First-principles data

VRhPdAu in #99 was studied in r2SCAN, where its mean spins with what they induce (V) equals 1.2 μB. Within r2SCAN, HfPd4Au3 in #123 is found to have a colour CIELAB (L*) of 84, a colour CIELAB (a*) of -1, a colour CIELAB (b*) of -1 and a colour CIELAB (C*) of 1. Within r²SCAN+rVV10, RbCuPaSe3 in #63 is found to have a hole mass (along a) of 28 m_e. Cs3Ti2Br9 in Cmc21 was studied in r²SCAN+U+rVV10, where its hole mass (along b) equals 5.5 m_e, its hole mass (along a) equals 15 m_e and its hole mass (along c) equals 29 m_e. DyCuIn in #189 was studied in r2SCAN, where its unscreened plasma energy of free electrons equals 3.72 eV, its least unscreened plasma energy over polarisations equals 2.47 eV, its lowest plasmon equals 13.35 eV, its sunlight absorbed by an opaque piece equals 43 %, its daylight through a 10 nm film equals 25 % and its width of hyperbolic range equals 0.00 eV. Ni5Pt4Au in #123 was studied in r2SCAN, where its mean Bader basin volume (Ni) equals 10.1 Å³, its mean Bader basin volume (Pt) equals 16.4 Å³ and its mean Bader basin volume (Au) equals 17.0 Å³. Within r²SCAN+rVV10, C2H14N2O16P4Sc2 in #13 is found to have a volume of 9.1 Å³/atom. In the lab, it shows a volume of 9.23 Å³/atom (173 K, diffraction). ZnF3 in R-3c was studied in r2SCAN, where its reflectance (450 nm) equals 64 %, its reflectance (550 nm) equals 42 %, its reflectance (633 nm) equals 46 % and its reflectance (650 nm) equals 47 %. Within r2SCAN, Li5AuO4 in #12 is found to have a volume of 10.1 Å³/atom. LaY3Se4 in #221 was studied in r²SCAN+rVV10, where its volume equals 24.9 Å³/atom. Rh2GeSb in Pmn21 was studied in r2SCAN, where its formation energy equals -0.55 eV/atom. thallium(I) carbonate in #12 was studied in r²SCAN+rVV10, where its electrons per atom (filled shells, O 2p) equals 4.7 and its band centre from the valence band top (filled shells, O 2p) equals -3.27 eV.